First-principles data

Within r2SCAN+rVV10, ZnCN2(110) with a PtSn(10-10) overlayer is found to have a shortest nearest-neighbour distance across the interface of 2.20 Å and an interface dipole potential step ΔV of -0.762 eV.

Within r2SCAN+rVV10, Co(0001) on Li2CO3(001) is found to have an equilibrium interfacial distance d0 of 2.67 Å.

Within r2SCAN+rVV10 with HSE06 band edges, the Pt(100)/Sr2TiO4(001) contact (remark: this method failed a lab check: a barrier's change between two metals on one substrate) is found to have an n-SBH of 0.487 eV and a p-SBH of 3.05 eV.

Within r2SCAN+rVV10, CuGaS2(103) with an Al4CO4(110) overlayer is found to have an ideal work of separation of 1.06 J m-2, a shortest nearest-neighbour distance across the interface of 1.89 Å and an interface dipole potential step ΔV of -0.842 eV.

Within r2SCAN+rVV10 with HSE06 band edges, the ZrS(001)/YBO3(100) contact (remark: this method failed a lab check: a barrier's change between two metals on one substrate) is found to have an n-SBH of 2.86 eV and a p-SBH of 4.26 eV.

Al(100) with a Ni3S2(10-11) overlayer was studied in r2SCAN+rVV10, where its ideal work of separation equals 2.13 J m-2, its shortest nearest-neighbour distance across the interface equals 2.42 Å and its Φ(Ni3S2) − Φ(Al) equals 0.436 eV.

HfSi2/AlAs(001) was studied in r²SCAN, where its interfacial energy equals 0.142 J m-2.

R-3m Ba2PCl(0001) on R-3c Al2O3(0001) was studied in r2SCAN+rVV10, where its ideal work of separation equals 0.726 J m-2, its shortest nearest-neighbour distance across the interface equals 2.14 Å and its interface dipole potential step ΔV equals 1.44 eV.

Within HSE06 with r2SCAN's spin-orbit shift, the 2D heterostructure GaS/Mo0.5W0.5Se2 is found to have a calculated energy gap of Mo0.5W0.5Se2 of 1.76 eV and a calculated energy gap of GaS of 3.30 eV.

Within r2SCAN+rVV10, trigonal SiO2(01-11) with a MgWO4(010) overlayer is found to have an ideal work of separation of 0.659 J m-2, a shortest nearest-neighbour distance across the interface of 1.68 Å and an interface dipole potential step ΔV of -0.878 eV.

Within r2SCAN+rVV10, NiSi2(110) with a Co2FeGa(110) overlayer is found to have an ideal work of separation of 4.14 J m-2, a shortest nearest-neighbour distance across the interface of 2.26 Å and a Φ(Co2FeGa) − Φ(NiSi2) of 0.0711 eV.

LiTa3O8(010) deposited on B(01-12) was studied in r2SCAN+rVV10 with HSE06 band edges, where its valence band step from B to LiTa3O8 equals -3.69 eV and its conduction band step from B to LiTa3O8 equals -0.835 eV.

ScNbO4(010) with an orthorhombic BiVO4(010) overlayer was studied in r2SCAN+rVV10, where its ideal work of separation equals 1.36 J m-2, its shortest nearest-neighbour distance across the interface equals 2.25 Å and its interface dipole potential step ΔV equals 0.0816 eV.

Within r2SCAN+rVV10, YAlO3(110) with a rhombohedral Al2O3(01-12) overlayer is found to have an ideal work of separation of 2.30 J m-2, a shortest nearest-neighbour distance across the interface of 1.77 Å and an interface dipole potential step ΔV of 1.04 eV.

Within r2SCAN+rVV10, Cmcm HfSi2(010) on P63/mmc V2AlC(0001), fit 2 is found to have an ideal work of separation of 5.16 J m-2, a shortest nearest-neighbour distance across the interface of 2.38 Å and a Φ(HfSi2) − Φ(V2AlC) of 0.521 eV.

Experimentally, V5Si3 (I4/mcm) has a formation enthalpy of -472 kJ/mol (powder, calorimetry). V5Si3 (space group I4/mcm) was studied in r²SCAN, where its heat of formation equals -0.6 eV atom⁻¹.

the 2D heterostructure BiOCl/MoTe2 was studied in r2SCAN+rVV10 with HSE06 band edges (remark: this method failed a lab check: barrier for holes), where its valence band step from BiOCl to MoTe2 equals 3.09 eV.

Pm-3n Nb3Te(110) on I-42d AgInTe2(110) was studied in r2SCAN+rVV10 (remark: this method failed a lab check: work of separation), where its ideal work of separation equals 2.69 J m-2.

Within r2SCAN+rVV10, Ni(001) on corundum-structured Ga2O3(0001) is found to have an equilibrium interfacial distance d0 of 1.73 Å.

Within r2SCAN+rVV10, SrZnO2(100) with an AlAs(110) overlayer is found to have an ideal work of separation of 0.972 J m-2, a shortest nearest-neighbour distance across the interface of 1.75 Å and an interface dipole potential step ΔV of 1.35 eV.

hexagonal ordered Hf0.25Ti0.75 (space group P6_3/mmc, hexagonal) was studied in r²SCAN, where its r²SCAN adhesion energy per unit area on copper (111) equals 3.16 J m-2, its r²SCAN-calculated excess energy per unit area of the interface with Cu(111) equals 0.54 J m-2 and its wetting ratio Wad/2γ with Cu(111) (r²SCAN) equals 1.009.

Within HSE06, orthorhombic InAl2N3 (space group Cmc2_1, orthorhombic) is found to have an electron Fermi-surface complexity factor calculated with the HSE06 hybrid functional of 1, a minimum eigenvalue of the electron effective mass tensor at the HSE06 level of 0.29 m_0, a HSE06 electron effective mass along the heaviest direction of 0.30 m_0, a minimum vertical separation between the two lowest conduction bands near the CBM (HSE06) of 2.37 eV, an assured electron complexity factor (HSE06) of 1 and an assured DOS mass md* for electrons from HSE06 of 0.28 m_0.

Within HSE06 + spin-orbit coupling, the Al0.0625Ga0.9375As0.625P0.375/Al0.5Ga0.5As0.5625P0.25Sb0.1875 heterojunction (substrate: GaAs(001)) is found to have a conduction band step from Al0.0625Ga0.9375As0.625P0.375 to Al0.5Ga0.5As0.5625P0.25Sb0.1875 of 0.0402 eV, a valence band step from Al0.5Ga0.5As0.5625P0.25Sb0.1875 to Al0.0625Ga0.9375As0.625P0.375 of -0.150 eV, a calculated energy gap of Al0.0625Ga0.9375As0.625P0.375 of 1.69 eV and a calculated energy gap of Al0.5Ga0.5As0.5625P0.25Sb0.1875 of 1.58 eV.

BaS(100) with an AuZn(110) overlayer, lattice match 2 was studied in r2SCAN+rVV10, where its shortest nearest-neighbour distance across the interface equals 2.49 Å and its interface dipole potential step ΔV equals 2.23 eV.

Ar(110) deposited on BaSnO3(110), lattice match 2 was studied in r2SCAN+rVV10 with HSE06 band edges, where its valence band step from BaSnO3 to Ar equals -3.50 eV and its conduction band step from BaSnO3 to Ar equals 4.32 eV.

InP(110) with a SnF3(100) overlayer was studied in r2SCAN+rVV10, where its ideal work of separation equals 0.454 J m-2, its shortest nearest-neighbour distance across the interface equals 2.28 Å and its interface dipole potential step ΔV equals 0.408 eV.

orthorhombic VRh2 (space group Pnma, orthorhombic) was studied in r²SCAN, where its bulk modulus B equals 254 GPa.

Within r2SCAN+rVV10, YAlO3(110) with a Mn3Ga(112) overlayer (remark: this method failed a lab check: work of separation) is found to have an ideal work of separation of 1.20 J m-2.

Within r2SCAN+rVV10 with HSE06 band edges, P63/mmc BN(0001) on P63/mmc WSe2(0001) is found to have a valence band step from WSe2 to BN of -1.66 eV and a conduction band step from WSe2 to BN of 2.44 eV.

Tl on BeTe(110) was studied in r2SCAN with HSE06 band edges (remark: this method failed a lab check: a barrier's change between two contacts on one III–V crystal; this method failed a lab check: a barrier's change between two nitrides or other such compounds on Si or Ge), where its n-SBH equals 2.32 eV and its p-SBH equals 0.0926 eV.

ZnGeAs2(100) with a Cu2ZnSnSe4(100) overlayer was studied in r2SCAN+rVV10, where its ideal work of separation equals 1.70 J m-2, its shortest nearest-neighbour distance across the interface equals 2.33 Å and its interface dipole potential step ΔV equals 0.0415 eV.

Within r2SCAN+rVV10 with HSE06 band edges, Fm-3m NbN(100) on R-3c IrF3(11-20) (remark: this method failed a lab check: a barrier's change between two metals on one substrate) is found to have an n-SBH of 2.31 eV and a p-SBH of 0.918 eV.